Calculated properties

Crystal	Symmetry	Case	experiment	Theory	Remark	Result
La2ZrTiIr2	Ibam	-	-	DFT-r2SCAN	-	states at the Fermi level per eV per atom of its element (La 5d) 1.21; states at the Fermi level per eV per atom of its element (La 4f) 0.11; states at the Fermi level per eV per atom of its element (Zr 4d) 0.90; states at the Fermi level per eV per atom of its element (Ti 3d) 1.04; states at the Fermi level per eV per atom of its element (Ir 5d) 0.29
C₁₆H₂₈N₂NiO₈	#2	-	-	r2SCAN+rVV10	-	site moments (N) 0.05 μB; site moments (Ni) 1.61 μB
Cu1 Ni2 S2 Se1	#36	-	-	DFT-r2SCAN	-	energy of formation -0.32 eV/atom
As2 Ir1 Sr1	#166	-	-	DFT-r2SCAN	-	quadrupole coupling size (As) 26.1 MHz; highest NQR line (As) 13.1 MHz
Ga1 Mg1 Pd5	#123	-	-	DFT-r2SCAN	-	resistivity times mean free path along worst axis 14.1 ×10⁻¹⁶ Ω m²
YMg7Cu5	Imm2	-	-	DFT-r2SCAN	-	states at the Fermi level per eV per atom of its element (Y 4d) 1.59; states at the Fermi level per eV per atom of its element (Cu 3d) 0.082
Ag3 Ca1 Zn2	#63	-	-	DFT-r2SCAN	-	energy of formation -0.18 eV/atom
N6 Pu1 Th3	#2	-	-	DFT-r2SCAN	-	energy of formation -1.61 eV/atom
Ga8 In1 Zn2	#8	-	-	DFT-r2SCAN	-	resistivity times mean free path along worst axis 18.2 ×10⁻¹⁶ Ω m²
HgSe	Pnma	-	HgSe (F-43m): shear modulus = 14.8 GPa (isotropic average of measured elastic constants), Poisson's ratio = 0.361 (isotropic average of measured elastic constants); HgSe (sphalerite, F-43m): density = 8.25 g/cm³; HgSe (zincblende, F-43m): bulk modulus = 51.7 GPa	r2SCAN+rVV10	-	shear modulus 7.6 GPa; Young's modulus 20.7 GPa; Poisson ratio 0.36; density 8.48 g/cm³; hydrostatic bulk modulus 23.2 GPa; universal anisotropy index 3.8
Ba1 Br2 N2	#164	-	-	r2SCAN+rVV10	-	calculated band gap 4.44 eV
Ni3 Ru1 V2	#65	-	-	DFT-r2SCAN	-	volume 11.8 Å³/atom
La1 N1 O1 Sr1	#160	-	-	DFT-r2SCAN	-	field gradient Vzz (N) 1.41 ×10²¹ V/m²; field gradient's asymmetry (N) 0.00; quadrupole coupling size (N) 0.697 MHz; highest NQR line (N) 0.523 MHz
O11 Ra1 Ta2 V2	#166	-	-	DFT-r2SCAN	-	calculated band gap 3.07 eV
As1 Cr2 Li1 O6	#146	-	-	DFT-HSE06	-	calculated least direct gap 4.29 eV
Fe2 Si2 Sr1	#139	-	-	DFT-r2SCAN	-	volume 17.8 Å³/atom
LaAuO2	R-3m	-	-	DFT-r2SCAN	-	electrons per atom (filled shells, O 2p) 4.8; band centre from the valence band top (filled shells, O 2p) -2.60 eV
potassium neodymium tetraphosphate (KNdP₄O₁₂)	#15	-	-	DFT-r2SCAN	4f levels left out	gap slope with pressure 132 meV/GPa; calculated gap slope with log volume -4.01 eV; calculated least direct gap slope with log volume -4.01 eV; hydrostatic bulk modulus 30.3 GPa
S2 Se2 Tl2 U1	#71	-	-	r2SCAN+rVV10	-	mean electron mass 2.00 m_e
Mg14 Mn1 Zr1	#38	-	-	DFT-r2SCAN	-	nearest neighbours (Mg–Mn) 3.04 Å; nearest neighbours (Mg–Mg) 3.07 Å; nearest neighbours (Mg–Zr) 3.10 Å
Au1 Ca1 Cu4	#216	197Au Mössbauer effect	-	DFT-r2SCAN	-	quadrupole splitting (Au) 0.00 mm/s
Cs4 F10 W1	#79	-	-	DFT-r2SCAN	-	energy of formation -2.98 eV/atom
Cu1 Sn2 Sr1	#63	-	-	DFT-r2SCAN	-	elastic constant (C11) 68.5 GPa; elastic constant (C12) 33.3 GPa; elastic constant (C13) 38.2 GPa; elastic constant (C22) 106 GPa; elastic constant (C23) 47.3 GPa; elastic constant (C33) 92.3 GPa
Ag1 Ba1 Ga1 Ge2	#119	-	-	DFT-r2SCAN	-	wavelength (dip in reflectance) 690 nm; reflectance (dip in reflectance) 48 %